Computed values

Compound; Symmetry; experiment; Theory; Theoretical band gap [eV]
Al2MgO4; P2_1/m, No. 11; -; HSE06; 6.08
AgInTe2; Pna21; AgInTe2 (I-42d): band gap 0.96 eV; HSE06; 1.06
spinel Cr2CoO4; Fd-3m, No. 227; band gap 2.5 eV (single crystal, 10 K, optical conductivity onset from reflectivity); r2SCAN+U; 2.66
WSc6N8; Fm-3m, No. 225; -; r²SCAN; 0.72
AlOs3Ti2; P-3m1, No. 164; -; r²SCAN; 0.00
Tl3AsO4; P6_3, No. 173; -; HSEsol; 3.28
chalcopyrite CdSiAs2; I-42d; band gap 1.55 eV; HSEsol; 1.54
ReSb5O28S4; P-1, No. 2; -; r²SCAN; 2.03
Sr16YHf7O32; Pm; -; PBE0; 2.53
Sr3Mg2As2Te2; R-3m; -; HSE06; 2.01
Ga6Cu6Ti; Immm, No. 71; -; r²SCAN; 0.00
GaLiSiTeS3; P1, No. 1; -; HSE06; 3.44
CaLi2O2; P-3m1, No. 164; -; HSE06; 6.39
Ni2BiO6; P-31m, No. 162; -; r2SCANh; 0.00
Hf2Sc6Mg3Te16; C2/m, No. 12; -; HSE06; 0.98
ZrIrSb; F-43m; optical gap 1.9 eV (diffuse reflectance); r²SCAN; 1.67